First-principles data

Calculations on Sn2NaAs2 (space group R-3m, No. 166) (-0.75% biaxial strain in the (0001) plane) with PBEsol yield a D(E) averaged from about 0.2 eV below to about 0.2 eV above E_F of 0.311 states/eV per atom, a total energy per atom referenced to zero strain of 1.045 meV/atom and an average in-plane stress (tensile positive) of -0.849 GPa.
Calculations on NiCoB2 (space group P4/mmm, No. 123) with PBEsol yield a D(E) averaged from about 0.2 eV below to about 0.2 eV above E_F of 0.488 states/eV per atom and an average Fermi velocity of 3.381 10⁵ m/s.
Calculations on TaTiC (space group R3m, No. 160) with PBEsol yield a D(E) averaged from about 0.2 eV below to about 0.2 eV above E_F of 0.670 states/eV per atom and an average Fermi velocity of 3.613 10⁵ m/s.
Calculations on NiPtFe (space group P3m1, No. 156) (-0.5% biaxial strain in the (0001) plane) with r²SCAN yield a D(E) averaged from about 0.2 eV below to about 0.2 eV above E_F of 0.781 states/eV per atom, an average Fermi velocity of 4.343 10⁵ m/s, a degree of spin polarisation around E_F of -59.39 % and a max. atomic spin moment m_s of 3.100 Bohr magnetons.
Experiment gives SnCa (Cmcm) a melting point of 1283 K. Calculations on SnCa (space group Cmcm, No. 63) with r²SCAN yield a D(E) averaged from about 0.2 eV below to about 0.2 eV above E_F of 0.416 states/eV per atom and a melting temperature of 1318 K.
When unstrained FeNi3 (Cu3Au type (L1_2), Pm-3m) is measured, the ordered moment is 2.97 μB (for Fe, 298 K, neutron diffraction and magnetization). Calculations on L12 FeNi3 (space group Pm-3m, No. 221) (+2% biaxial strain in the (001) plane) with PBE yield a D(E) averaged from about 0.2 eV below to about 0.2 eV above E_F of 0.745 states/eV per atom, a degree of spin polarisation around E_F of -59.36 %, a max. atomic spin moment m_s of 2.961 Bohr magnetons, a total energy per atom referenced to zero strain of 6.220 meV/atom and an average in-plane stress (tensile positive) of 4.474 GPa.
Calculations on CuInO2 (space group P4mm) (at 16 GPa) with PBE+D3(BJ) yield a D(E) averaged from about 0.2 eV below to about 0.2 eV above E_F of 0.253 states/eV per atom and an average Fermi velocity of 6.291 10⁵ m/s.
With optB88-vdW, we obtain for Pt2Si3C3Sn2 (space group P3m1) (-1.2% biaxial strain in the (11-20) plane) a D(E) averaged from about 0.2 eV below to about 0.2 eV above E_F of 0.264 states/eV per atom.
With MS2, we obtain for SnAgNi2 (space group Fm-3m, No. 225) (+3% uniaxial strain along [111], other dimensions held) a D(E) averaged from about 0.2 eV below to about 0.2 eV above E_F of 0.544 states/eV per atom and an average Fermi velocity of 6.454 10⁵ m/s.
Calculations on InCu3PdV3 (space group P4mm, No. 99) with SCAN yield a D(E) averaged from about 0.2 eV below to about 0.2 eV above E_F of 0.731 states/eV per atom.
With PW91, we obtain for TiRh (space group P4/mmm) (+3.6% biaxial strain in the (001) plane) a D(E) averaged from about 0.2 eV below to about 0.2 eV above E_F of 1.390 states/eV per atom, an average Fermi velocity of 3.354 10⁵ m/s, a total energy per atom referenced to zero strain of 10.91 meV/atom and an average in-plane stress (tensile positive) of 2.372 GPa.
With PBEsol, we obtain for NbTa4C5 (space group R-3m, No. 166) (-3% uniaxial strain along [0001]) a D(E) averaged from about 0.2 eV below to about 0.2 eV above E_F of 0.355 states/eV per atom.
With WC, we obtain for Nb2Si3C3Sn2 (space group P3m1) a D(E) averaged from about 0.2 eV below to about 0.2 eV above E_F of 0.672 states/eV per atom.
Calculations on RePt9 (space group P-6m2) with rSCAN yield a D(E) averaged from about 0.2 eV below to about 0.2 eV above E_F of 1.373 states/eV per atom.
With LDA (VWN), we obtain for A15 Mo3Al (space group Pm-3n) (+1.2% biaxial strain in the (001) plane) a D(E) averaged from about 0.2 eV below to about 0.2 eV above E_F of 0.456 states/eV per atom.
Calculations on Pd4ZrSrSi4 (space group P4mm, No. 99) with r²SCAN yield a D(E) averaged from about 0.2 eV below to about 0.2 eV above E_F of 0.502 states/eV per atom.